B2 TiCo
functional: HSE06+D3
enthalpy of formation: -0.48 eV/atom
experimental value: formation enthalpy -82.6 kJ/mol, or -0.428 eV/atom (298 K, direct synthesis calorimetry)

AuCu3-type LaPd3
functional: r2SCAN+D3
volume: 18.1 Å^3/atom
experimental value: volume 18.85 Å³/atom (diffraction)

trigonal Li2ZrF6
functional: RPBE
a: 5.180 Å
c: 4.779 Å
experimental value: a = 4.98, c = 4.66 Å

strontianite (SrCO3) (Pnma)
functional: HSE
calculated band gap: 6.47 eV

Heusler Pd2TiSn
functional: r2SCAN+D3
volume: 16.2 Å^3/atom

cubic BaZrO3
functional: PBE+D3
a: 4.203 Å
experimental value: a = 4.193 Å (cubic perovskite)

LiMgPO4 (Pnma)
functional: revPBE+D3
volume: 9.9 Å^3/atom
experimental value: volume 10.05 Å³/atom (diffraction)

spinel ZnCr2Se4
functional: revPBE
a: 10.682 Å
experimental value: a = 10.443 Å (cubic)

double perovskite Ca2AlTaO6
functional: r²SCAN
E_coh: 6.64 eV/atom

Be3Mn4Si3O12S (P-43n)
functional: HSE06+D3
remark: D3 may have made this false
spin moment of manganese: 4.08 μ_B

K4Nb2S11 (potassium niobium sulfide) (Pca2_1), structure from r2SCAN with the rVV10 vdW correction
functional: mTASK
calculated minimum direct energy gap: 2.21 eV

calcite CaCO3
functional: HSEsol
bulk elastic modulus: 84 GPa
experimental value: bulk modulus 71 GPa (calcite)

L12 ScAl3
functional: MS2
a: 4.083 Å
experimental value: a = 4.103 Å (L12 ordered cubic, 300 K)

CsCl-type TlBr (Pm-3m)
functional: B3LYP
highest vibrational frequency at Γ including longitudinal-transverse optical splitting: 96.9 1/cm
ν_LO(Γ): 96.9 1/cm
experimental value: zone-centre LO phonon 101 cm⁻¹ (infrared reflectivity oscillator fit)

Zr2InC MAX phase (P63/mmc)
functional: vdW-DF2
volume: 19.6 Å^3/atom

NiWO4 (nickel tungsten oxide) (P2/c)
functional: RPBE
optical permittivity ε_opt: 7.61

β-Na2S2
functional: PBE0
volume: 22.3 Å^3/atom
experimental value: Na2S2 (R-3m): volume 26.23 Å³/atom (diffraction)

B2 YMg (Pm-3m)
functional: MS2
volume: 27.1 Å^3/atom
experimental value: volume 27.20 Å³/atom (diffraction)

Rb2In2(Te4O10)(TeO3)2 (P-1)
functional: r²SCAN
a: 5.797 Å
b-axis lattice constant: 7.653 Å
c: 11.216 Å
α: 79.38 °
lattice parameter β: 89.41 °
interaxial angle gamma: 71.02 °

InBr (indium bromide) (Cmcm)
functional: vdW-DF-cx
a: 4.457 Å
b-axis lattice constant: 12.129 Å
c: 4.551 Å
experimental value: a = 4.46, b = 12.39, c = 4.73 Å (diffraction, on the paper's own axes)

L12-ordered Fe3Pt
functional: GGA-PBE
spin moment of iron: 2.76 μ_B
spin moment of platinum: 0.40 μ_B
experimental value: ordered moment 2.7 μB (for Fe), ordered moment 0.5 μB (ordered fcc, for Pt)

CaC2-type BaO2
functional: GGA-PBE
a: 3.836 Å
c: 6.923 Å
experimental value: a = 3.807, c = 6.83 Å

TaCl5 (C2/m)
functional: revPBE
remark: it relaxed far from the starting structure
volume: 51.5 Å^3/atom
experimental value: volume 26.38 Å³/atom (193 K, diffraction)

Sr2Si5N8 (Pmn2_1)
functional: rVV10
enthalpy of formation: -1.23 eV/atom

Ba2CuTeO6 (C2/m), based on the r2SCAN crystal structure
functional: LC-ωPBE
calculated band gap: 8.67 eV

InN (indium nitride)
functional: revPBE
volume: 16.4 Å^3/atom
experimental value: volume 15.39 Å³/atom (diffraction)

L12 ZrRh3 (Pm-3m)
functional: OFR2
P-wave velocity: 6.01 km/s
transverse sound velocity: 3.34 km/s
Debye characteristic temperature: 447 K
experimental value: Debye temperature 436 K (calorimetric)

Cu
functional: GGA-PBE
isotropic shear modulus: 51.3 GPa
orientation-averaged Young's modulus: 137 GPa
ν_iso: 0.338
elastic tensor component C11: 177 GPa
elastic tensor component C12: 124 GPa
elastic tensor component C13: 124 GPa
experimental value: shear modulus 48 GPa (fcc), Young's modulus 120 GPa (fcc), Poisson's ratio 0.34 (isotropic), C11 168.4 GPa (fcc), C12 122 GPa (cubic, 298 K)

Nb
functional: revPBE
a: 3.323 Å
experimental value: a = 3.294 Å

B2 YRh (Pm-3m)
functional: MS2
enthalpy of formation: -0.76 eV/atom
experimental value: formation enthalpy -152 kJ/mol, or -0.789 eV/atom (298 K, high temperature calorimetry)

beta-RuP4
functional: DFT-LDA
a: 4.674 Å
b-axis lattice constant: 7.092 Å
c: 7.468 Å
α: 111.21 °
lattice parameter β: 90.35 °
interaxial angle gamma: 100.43 °
experimental value: a = 4.713 Å (diffraction, on the paper's own axes)

double perovskite Cs2NaFeCl6 (Fm-3m)
functional: r2SCANh
spin moment of iron: 4.09 μ_B
experimental value: ordered moment 3.4 μB (for Fe, 1.5 K, neutron powder diffraction)